1. SrAl<sub>2</sub>HfO<sub>6</sub> in Imm2, (001) in-plane biaxial strain of -0.8%: PBE longest Sr–neighbour distance in the first coordination sphere 2.508 angstrom, ε<sub>⊥</sub> (normal to the (001) plane) 0.443 %
2. AuAg<sub>2</sub>Bi<sub>2</sub> in Cmce, at a pressure of 0.5 GPa: PET-OMAD-S (machine-learned potential) volume per atom 22.3 A^3/atom
3. MnFePtNi in Pmm2, -1.5% biaxial strain in the (001) plane, other dimensions held: PBE mean nearest-neighbor separation 2.574 angstrom, shortest Mn nearest-neighbour distance 2.578 angstrom, longest Mn–neighbour distance in the first coordination sphere 2.818 angstrom
4. CdZnF<sub>4</sub> in Cmmm: HSE06@PBE calculated E<sub>gap</sub> 5.32 eV
5. ZrMo5N6 in C2/m: rVV10 N(E) within ~0.4 eV of E<sub>F</sub> 0.391 states/eV per atom
6. TaNbC<sub>2</sub> in Imm2, in the TaNbN<sub>2</sub> lattice: MS2 N(E) within ~0.2 eV of E<sub>F</sub> 0.740 states/eV per atom, average electron speed at the Fermi level 3.577 10⁵ m/s
7. GeSiO<sub>4</sub> in I4<sub>1</sub>md, uniaxially strained by +2.25% along [001]: PBE0@PBE calculated direct band gap 5.494 eV
8. Ga<sub>3</sub>AlP<sub>4</sub> in Amm2, at a pressure of 1.5 GPa: PBEsol volume per atom 19.9 A^3/atom
9. CaSrTi<sub>2</sub>O<sub>6</sub> in Pmm2, uniaxially strained by +1.5% along [100]: MACE-MPA-0 (machine-learned potential) ΔE vs. the undeformed cell 1.724 meV/atom, longitudinal stress in uniaxial tension (+) or compression (−) 3.039 GPa
10. HfC in Fm-3m, in the HfN lattice: PBE N(E) within ~0.2 eV of E<sub>F</sub> 0.139 states/eV per atom, modulus of rigidity (Hill average) 216.4 GPa, Hill-averaged Young's modulus 529.0 GPa, elastic modulus C<sub>11</sub> 688.1 GPa, elastic modulus C<sub>12</sub> 132.2 GPa, elastic modulus C<sub>44</sub> 182.9 GPa [experiment: unstrained HfC (B1 NaCl, Fm-3m): C11 500 GPa (298 K), C12 114 GPa (298 K); unstrained HfC (Fm-3m): Young's modulus 464 GPa, C44 180 GPa; unstrained HfC (NaCl type, Fm-3m): shear modulus 182 GPa (298 K, sample density 11.94 g/cm3, not fully dense)]
11. rutile SnO<sub>2</sub>, (110) in-plane biaxial strain of +2.4%: r²SCAN+D3(BJ) volume per atom 12.5 A^3/atom [experiment: unstrained SnO2 (P42/mnm): volume 11.97 Å³/atom (diffraction)]
12. AuCu3-type YIn<sub>3</sub>: MACE-MPA-0 (machine-learned potential) volume per atom 25.1 A^3/atom [experiment: volume 24.33 Å³/atom (diffraction)]
13. Ag<sub>2</sub>CuSn in P3m1, at a pressure of 5 GPa: PET-MAD-S 1.6 (machine-learned potential) volume per atom 17.1 A^3/atom
14. Mn<sub>3</sub>IrN in P-4m2: PBEsol total magnetic moment per atom 0.00 μB/atom
15. β-SnS, uniaxially strained by +2.4% along [001]: LDA reciprocal of the direction-averaged inverse hole effective mass 0.120 mₑ, ΔE vs. the undeformed cell 2.948 meV/atom, longitudinal stress in uniaxial tension (+) or compression (−) 1.717 GPa [experiment: unstrained SnS (orthorhombic, Pnma): hole mass 0.95 m_e (density-of-states)]
16. Co<sub>3</sub>Cu<sub>3</sub>Sn<sub>2</sub> in R3m: MACE-MPA-0 (machine-learned potential) volume per atom 15.0 A^3/atom
17. FePt<sub>2</sub>Ni<sub>5</sub> in P4/mmm: EAM (force field) volume per atom 11.5 A^3/atom
18. MnSe in I-4m2, on the lattice of MnS: SCAN max. atomic spin moment m<sub>s</sub> 4.113 μB
19. Ga3AlN3As in R3m: PBEsol volume per atom 13.4 A^3/atom
20. Ga<sub>5</sub>P<sub>3</sub>As<sub>2</sub> in R3m: PBEsol ρ 4.657 g/cm3, mean nearest-neighbor separation 2.372 angstrom, a-axis lattice constant 3.906 angstrom, lattice parameter c 47.86 angstrom, average distance from the Ga site to its 4 nearest neighbors 2.393 angstrom
21. CuSbS2 in R3m: PBE volume per atom 22.5 A^3/atom [experiment: CuSbS2 (Pnma): volume 20.69 Å³/atom (diffraction)]
22. Ti<sub>2</sub>Mo<sub>2</sub>CN<sub>3</sub> in Imm2, strained +2.25% in shear between [001] and [100]: MACE-MPA-0 (machine-learned potential) ΔE vs. the undeformed cell 2.141 meV/atom, shearing stress (τ) 3.047 GPa
23. Ta in Im-3m: LAK bulk elastic modulus 195 GPa [experiment: bulk modulus 200 GPa (300 K)]
24. Co<sub>6</sub>Pd in P-3m1, (0001) in-plane biaxial strain of +0.75%: PBEsol a-axis lattice constant 2.538 angstrom, lattice parameter c 28.06 angstrom, ρ 9.762 g/cm3, mean nearest-neighbor separation 2.432 angstrom, shortest Pd nearest-neighbour distance 2.538 angstrom, longest Pd–neighbour distance in the first coordination sphere 2.632 angstrom